Simulation summary

formula & space group & case & theory & remark & maximum zone-center phonon frequency (no LO-TO splitting) [cm⁻¹] & observed \\
\hline
CuAu-type In0.5Ga0.5P & - & - & r²SCAN & without LO-TO splitting & 346 & In0.5Ga0.5P (alloy, F-43m): highest zone-centre phonon 372 cm⁻¹ (infrared transmission) \\
HfO2 & Pca21 & +1.6% uniaxial strain along [100] & PET-OMat-S (machine-learned potential) & without LO-TO splitting & 719 & unstrained HfO2 (monoclinic, P21/c): highest zone-centre phonon 774 cm⁻¹ (highest Raman-active mode, Raman spectroscopy) \\
romarchite (SnO) & - & +0.8% uniaxial strain along [001] & PBE+D3(BJ) & without LO-TO splitting & 452 & - \\
InGa3Sb2N6 & P3m1 & - & PET-OMAD-S (machine-learned potential) & without LO-TO splitting & 686 & - \\
2H β-GaSe & - & +1.6% biaxial strain in the (0001) plane, other dimensions held & vdW-DF-cx & without LO-TO splitting & 296 & unstrained GaSe (hexagonal layered (beta), P63/mmc): highest zone-centre phonon 306.4 cm⁻¹ (single crystal, Raman scattering) \\
ordered Cd0.5Zn0.5Te & P3m1 & -0.75% biaxial strain in the (0001) plane & CHGNet 0.3.0 (machine-learned potential) & without LO-TO splitting & 131 & - \\
AgAu2N & P4/mmm & - & GGA-PBE & without LO-TO splitting & 476 & - \\
ordered AlAs0.5Sb0.5 & P3m1 & - & GGA-PBE & without LO-TO splitting & 344 & - \\
WMoO6 & P4/mmm & - & MACE-MPA-0 (machine-learned potential) & without LO-TO splitting & 832 & - \\
PbHg5S2Se4 & Cm & - & MACE-MPA-0 (machine-learned potential) & without LO-TO splitting & 221 & - \\
Ba2Zr2N3F3 & P4mm & - & PET-MAD-S 1.6 (machine-learned potential) & without LO-TO splitting & 853 & - \\
MgGeN2 & P3m1 & - & r²SCAN & without LO-TO splitting & 834 & - \\